DFT results

Ta4CN in C2/m by PBEsol (remark: without LO-TO splitting) -> ω_max(Γ) 681 cm-1
Al1 Ga3 Mg2 O8 in R-3m, [11-20], [1-100] shear strain component = +4.5% by PBEsol -> lowest optical-branch frequency at the BZ center (negative for an imaginary mode) 130.8 cm-1, relative permittivity εr (electronic contribution, averaged over directions) 3.592, mean long-wavelength refractive index 1.895
MnGaSi in I4/mmm, -1% biaxial strain in the (001) plane by HSE06 -> DOS within ~0.2 eV of EF 0.216 states/eV per atom, energy difference ΔE with respect to the unstrained lattice 3.008 meV/atom, average of the two in-plane principal stresses (tension taken as positive) -3.667 GPa
Ag1 As1 Sc2 Se2 in I-4m2 by PET-OMAD-S (machine-learned potential) -> modulus of rigidity (Hill average) 6.92 GPa, E_Hill 19.94 GPa, c11 74.10 GPa, c12 51.69 GPa, c13 53.15 GPa, c33 57.35 GPa
Cu1 Hf1 In1 Ni1 in F-43m, -1% (001) biaxial strain by MS0 -> cell volume per atom 15.1 Å^3/atom
Bi1 Nb1 O4 in Cmc2_1 by HSE06 -> cell volume per atom 14.0 Å^3/atom [lab value: Bi1 Nb1 O4 (P-1): volume = 13.55 Å³/atom (diffraction)]
Sb4S3SeTe2 in R3m, +3.6% shear strain between [11-20] and [1-100] by r2SCAN+D3(BJ) (remark: without LO-TO splitting) -> ω_max(Γ) 261 cm-1
Ag2HgGeTe4 in I-4 by optB88-vdW -> heat of formation -0.05 eV per atom